Simulation summary

When BaCdO2 (space group R-3m) is calculated with SevenNet-l3i5 (machine-learned potential) (remark: without LO-TO splitting), the maximum zone-center phonon frequency (no LO-TO splitting) is 403 cm⁻¹.
When Pt2Au (space group I4/mmm) is calculated with DFT (PBEsol), the ρλ perpendicular to the c-axis is 5.864 10⁻¹⁶ Ω m² and the ρ × λ parallel to the c axis is 7.065 10⁻¹⁶ Ω m².
We ran MACE-MPA-0 (machine-learned potential) on CuNi3In4 (space group Im-3m) and found that its ΔEf is -0.03 eV atom⁻¹.
We ran hybrid DFT (HSE06) on YScHf (space group I4mm) (remark: doubtful: it includes the strain energy of another functional's geometry) and found that its ΔEf is 0.16 eV atom⁻¹.
We ran hybrid DFT (HSE06) on LaAg3Al2 (space group Cmmm) and found that its calculated energy band gap is 0.00 eV.
We ran r²SCAN+D3(BJ) on ordered SnS0.5Se0.5Te (space group P3m1) (ε_biax = -1% in the (0001) plane) and found that its lowest optical-branch frequency at the BZ center (negative for an imaginary mode) is 23.43 cm⁻¹.
When wurtzite CdSe (space group P63mc) (-1.5% biaxial strain in the (11-20) plane) is calculated with PBEsol+D3(BJ), the strain energy per atom is 2.566 meV atom⁻¹ and the average in-plane stress (tensile positive) is -0.919 GPa.
We ran DFT (r2SCAN) on Ba3OS2 (space group P-3m1) and found that its electron effective mass m* is 0.47 m_e.
When ordered Rb0.5Li0.5I (space group Cmcm) is calculated with DFT (LDA), the average volume per atom is 36.3 A^3/atom.
We ran DFT (PBEsol) on Sr3As2 (space group P-3m1) (on the lattice of Ca3As2) and found that its calculated energy band gap is 0.52 eV.
When Sc4Au3In (space group R-3m) (under 3 GPa) is calculated with hybrid DFT (HSE06), the lowest optical-branch frequency at the BZ center (negative for an imaginary mode) is 24.25 cm⁻¹.
We ran hybrid DFT (HSE06) on La2RuTe (space group R-3m) (remark: without LO-TO splitting) and found that its maximum zone-center phonon frequency (no LO-TO splitting) is 151 cm⁻¹.
When alpha-trigermanium tetranitride ([11-20] axis strained uniaxially by -1.2%) is calculated with DFT (r2SCAN), the ε(0) is 9.2. When Ge3N4 (amorphous) is measured, the static permittivity is 8 (film, vapor deposited, average over growth temperatures).
When copper silver sulfide (space group Cmcm) is calculated with MACE-MPA-0 (machine-learned potential), the ΔEf is -0.12 eV atom⁻¹.
We ran r²SCAN+D3(BJ) on AgHSe (space group Aem2) (ε_biax = +3% in the (100) plane) (remark: without LO-TO splitting) and found that its maximum zone-center phonon frequency (no LO-TO splitting) is 2347 cm⁻¹.
We ran PET-OMAD-S (machine-learned potential) on Zr3MoSi2 (space group Cmmm) and found that its lowest optical-branch frequency at the BZ center (negative for an imaginary mode) is 124.5 cm⁻¹.
We ran TM on LaNiRuGe2 (space group I-4m2) and found that its calculated energy band gap is 0.00 eV.
We ran DFT (r2SCAN) on AgSc3As2Se2 (space group P-4m2) (lattice parameters set to AgAl3As2Se2 values) (remark: without LO-TO splitting) and found that its maximum zone-center phonon frequency (no LO-TO splitting) is 361 cm⁻¹.
We ran r²SCANh on ordered Ba0.5Sr0.5AgP (space group P-3m1) and found that its average volume per atom is 24.6 A^3/atom.
When TiTaAl (space group P63/mmc) is calculated with hybrid DFT (HSE06), the calculated energy band gap is 0.00 eV.
We ran PET-MAD-S 1.6 (machine-learned potential) on platinous sulfide (space group P42/mmc) and found that its average volume per atom is 18.6 A^3/atom. When it is measured, the volume is 18.36 Å³/atom (diffraction).
We ran DFT (PBEsol) on aluminium monoselenide (space group Fm-3m) (remark: without LO-TO splitting) and found that its maximum zone-center phonon frequency (no LO-TO splitting) is 150 cm⁻¹.
When Rb2BaMgSb2 (space group P-4m2) is calculated with r²SCANh, the calculated energy band gap is 1.35 eV.
We ran DFT (PBEsol) on Sc2Ga3AlN6 (space group Cmmm) (remark: doubtful) and found that its one-third of the trace of the high-frequency dielectric tensor is 8.977 and its isotropically averaged refractive index n(λ → ∞) is 2.996.
When Li6TePo2 (space group Immm) is calculated with TASK, the calculated energy band gap is 3.75 eV.
When Ag3TaS2Te2 (space group C2) is calculated with PET-OMat-S (machine-learned potential) (remark: without LO-TO splitting), the maximum zone-center phonon frequency (no LO-TO splitting) is 382 cm⁻¹.
When Ga3Al2N5 (space group I-4m2) is calculated with hybrid DFT (HSE06), the calculated minimum direct band gap is 3.804 eV. Experiment gives Al0.4Ga0.6N (alloy, wurtzite, P63mc) a band gap of 4.22 eV (film, 295 K, optical transmission).
We ran GFN1-xTB (tight binding) on ordered Sn0.2Si0.8C (space group Imm2) (remark: doubtful) and found that its hole effective mass (harmonic mean over directions) is 0.867 m_e.
When Ta3W2Ru (space group P4/mmm) is calculated with optB88-vdW, the mean density of states in a window of roughly ±0.2 eV centred on EF is 0.547 states/eV per atom.
We ran DFT (r2SCAN) on ordered Si0.5Sn0.5 (space group P63mc) (ε_biax = -2% in the (0001) plane) (remark: without LO-TO splitting) and found that its maximum zone-center phonon frequency (no LO-TO splitting) is 363 cm⁻¹.
When La6As2SbBi2P (space group C2/m) is calculated with DFT (PBEsol), the ΔEf is -1.31 eV atom⁻¹.
When ordered In0.75Ga0.25Se (space group R3m) (+3% biaxial (0001) strain at constant perpendicular cell length) is calculated with r²SCAN+D3(BJ), the lowest optical-branch frequency at the BZ center (negative for an imaginary mode) is 15.26 cm⁻¹.